{"formula": "Pa2S3", "sg": "Pnma", "xc": "r²SCAN", "nearest neighbours (Pa–S) [Å]": 2.77}
{"formula": "Ba2CdNpO6", "sg": "P21/c", "xc": "r²SCAN+U", "sizes of spin moments (with spin-orbit coupling, Np) [μB]": 0.98}
{"formula": "monoclinic Ca₃Cu₈Ga₃", "sg": "C2/m, monoclinic", "xc": "r²SCAN", "unscreened plasma energy of free electrons [eV]": 4.42, "least unscreened plasma energy over polarisations [eV]": 3.92, "lowest plasmon [eV]": 12.64, "plasmonic quality −ε1/ε2 at 633 nm": 0.81, "sunlight absorbed by an opaque piece [%]": 29, "daylight through a 10 nm film [%]": 32}
{"formula": "CrRhGa2", "sg": "Fm-3m", "xc": "r²SCAN", "electrons per atom (filled shells, Ga 4p)": 2.2, "band centre from the Fermi level (filled shells, Ga 4p) [eV]": -4.51}
{"formula": "rhombohedral RhRuF₆", "sg": "R3̄, rhombohedral", "xc": "r²SCAN", "shear modulus [GPa]": 35.7, "Young's modulus [GPa]": 89.4, "Poisson ratio": 0.25, "density [g/cm³]": 5.50, "hydrostatic bulk modulus [GPa]": 58.6, "universal anisotropy index": 3.3}
{"formula": "monoclinic Sr₂Tc₂Si₂C", "sg": "C2/m, monoclinic", "xc": "r²SCAN", "reflectance (450 nm) [%]": 40, "reflectance (550 nm) [%]": 44, "reflectance (633 nm) [%]": 44, "reflectance (650 nm) [%]": 44}
{"formula": "CdZn3O4", "sg": "P3m1", "xc": "r²SCAN shifted to the HSE06 gap", "refractive index at 589 nm (across c)": 2.19, "refractive index at 589 nm (along c)": 2.46}
{"formula": "orthorhombic CoNiGe", "sg": "Pnma, orthorhombic", "xc": "r²SCAN", "formation energy [eV per atom]": -0.11}
{"formula": "monoclinic niobium(V) oxynitride (NbON)", "sg": "C2/m, monoclinic", "xc": "r²SCAN", "r2SCAN gap without the coupling [eV]": 2.10, "experiment": "NbON (P21/c): band gap 2.1 eV (film)"}
{"formula": "cubic ordered Mg₀.₅Cd₀.₅Cr₂Se₄", "sg": "F4̄3m, cubic", "xc": "r²SCAN", "mean Bader charge (Mg) [e]": 1.65, "mean Bader charge (Cd) [e]": 0.81, "mean Bader charge (Cr) [e]": 1.29, "mean Bader charge (Se) [e]": -0.95}
{"formula": "orthorhombic ZnMnGeO₄", "sg": "Pnma, orthorhombic", "xc": "r²SCAN+U", "elastic constant (C11) [GPa]": 163, "elastic constant (C12) [GPa]": 91.0, "elastic constant (C13) [GPa]": 85.7, "elastic constant (C22) [GPa]": 201, "elastic constant (C23) [GPa]": 94.7, "elastic constant (C33) [GPa]": 271}
{"formula": "monoclinic NH₄Li(H₂PO₄)₂", "sg": "P2₁/c, monoclinic", "xc": "r²SCAN+rVV10", "electrons per atom (filled shells, H 1s)": 0.4, "band centre from the valence band top (filled shells, H 1s) [eV]": -6.80}
{"formula": "hexagonal La₂Ni₁₂Si₇", "sg": "P6̄, hexagonal", "xc": "r²SCAN", "resistivity times mean free path along worst axis [×10⁻¹⁶ Ω m²]": 63.9}
{"formula": "Rb2Cr2UO10", "sg": "P-1", "xc": "r²SCAN", "elastic constant (C45) [GPa]": -2.9, "elastic constant (C46) [GPa]": 1.4, "elastic constant (C56) [GPa]": -1.1}
{"formula": "monoclinic ordered FeAs₀.₅P₁.₅", "sg": "Pm, monoclinic", "xc": "r²SCAN", "shear modulus [GPa]": 156, "Young's modulus [GPa]": 362, "Poisson ratio": 0.16, "density [g/cm³]": 5.87, "hydrostatic bulk modulus [GPa]": 174, "universal anisotropy index": 0.43}
{"formula": "monoclinic CrRuSb₆", "sg": "C2/m, monoclinic", "xc": "r²SCAN+rVV10", "net magnetic moment [μB per atom]": 0.42}